PET-OMat-S (machine-learned potential) gives TaWN2 (space group Pmm2) a volume of 10.7 A^3/atom.
SCAN predicts that ordered Sn0.875Si0.125 (space group P3m1) (+1.5% biaxial strain in the (0001) plane) has a volume of 33.9 A^3/atom.
PET-OMat-S (machine-learned potential) predicts that ordered Cs0.5K0.5F (space group P4/mmm) has a volume of 24.9 A^3/atom.
PBE predicts that ordered Sn0.125Si0.375Ge0.5 (space group P1) (Cm order with 42% unlike pairs) has a volume of 23.7 A^3/atom.
PBEsol gives beta-silver telluride (space group P21/c) (-0.75% biaxial strain in the (001) plane) a volume of 21.7 A^3/atom. In experiments on unstrained Ag2Te (P21/c), the volume is 22.58 Å³/atom (295 K, diffraction).
rev-vdW-DF2 predicts that WMo2ReS8 (space group Pmm2) (-1.2% uniaxial strain along [010]) has a volume of 17.6 A^3/atom.
PBE predicts that C2Si (space group P3m1) (-1.2% biaxial strain in the (0001) plane) has a volume of 8.8 A^3/atom.
LDA predicts that InSbSTe2 (space group R3m) has a volume of 27.2 A^3/atom.
MACE-MPA-0 (machine-learned potential) predicts that CoNi4Si10 (space group I4/m) (-1% biaxial strain in the (001) plane) has a volume of 13.2 A^3/atom.
PBEsol predicts that Li2GaAlO4 (space group Pc) (+1% biaxial strain in the (001) plane) has a volume of 10.6 A^3/atom.
PBE gives platinum (space group Fm-3m) a volume of 15.6 A^3/atom. When it is measured, the volume is 15.09 Å³/atom (diffraction).
PET-OMat-S (machine-learned potential) predicts that TiTaNbCo9 (space group Amm2) has a volume of 11.8 A^3/atom.
PBEsol gives ordered HgS0.5Te0.5 (space group P3m1) a volume of 29.9 A^3/atom.
PET-OMAD-S (machine-learned potential) predicts that CuW2O6 (space group Fm-3m) has a volume of 12.5 A^3/atom.
TPSS predicts that NiCu2 (space group Fm-3m) has a volume of 13.2 A^3/atom.
r²SCAN predicts that LuScZr2O7 (space group Imma) has a volume of 12.4 A^3/atom.
PBEsol predicts that SnSi2O6 (space group C222) has a volume of 16.3 A^3/atom.
LDA gives FeSi-type ruthenium monosilicide (-0.75% biaxial strain in the (001) plane) a volume of 12.7 A^3/atom.
MACE-MPA-0 (machine-learned potential) predicts that ordered WGe0.8Si1.2 (space group Cm) (-1% biaxial strain in the (001) plane) has a volume of 14.0 A^3/atom.
PBE predicts that rhombohedral antimony (space group R-3m) (+1.2% biaxial strain in the (0001) plane) has a volume of 32.1 A^3/atom. As measured, unstrained Sb (R-3m) has a volume of 29.96 Å³/atom (4 K, diffraction).
r²SCAN predicts that yttrium orthoaluminate (space group R32) (+1.2% uniaxial strain along [1-100]) has a volume of 11.4 A^3/atom. In experiments on unstrained YAlO3 (P63/mmc), the volume is 12.34 Å³/atom (diffraction).
AM05 gives ordered Cd0.25Mg0.75O (space group P3m1) a volume of 13.2 A^3/atom.
PBE predicts that Zr3Fe2Si3 (space group Cmcm) has a volume of 15.7 A^3/atom.
SevenNet-0 (machine-learned potential) gives In2AlN3 (space group Cmc21) (at 20 GPa) a volume of 12.7 A^3/atom.